Computed values

YWN3 (C2/c), at 7.5 GPa
functional: HSE06
average volume per atom: 14 Å3/atom

rock-salt YS (Fm-3m)
functional: r²SCAN+SOC
average volume per atom: 21 Å3/atom
experiment: volume 20.65 Å³/atom (diffraction)

Al4SiC4 (P6_3mc, #186), uniaxial [0001] strain of -2%
functional: HSE06
average volume per atom: 11 Å3/atom
experiment: unstrained Al4SiC4 (P63mc): volume 11.20 Å³/atom (298 K, diffraction)

BaCaMnO4 (I4mm, #107)
functional: HSE06
average volume per atom: 13 Å3/atom

Mg4ZnCdO6 (C2)
functional: MACE-MPA-0 (machine-learned potential)
average volume per atom: 10 Å3/atom

SnO2 (stannic oxide) (Ama2, #40)
functional: PBEsol+D3(BJ)
average volume per atom: 20 Å3/atom
experiment: SnO2 (P42/mnm): volume 11.92 Å³/atom (diffraction)

Ni5AlSe2 (I4/mmm), +1.5% biaxial strain in the (001) plane
functional: r²SCAN+D3(BJ)
average volume per atom: 14 Å3/atom

In2TeSe (P-6m2)
functional: BLYP+D3(BJ)
average volume per atom: 32 Å3/atom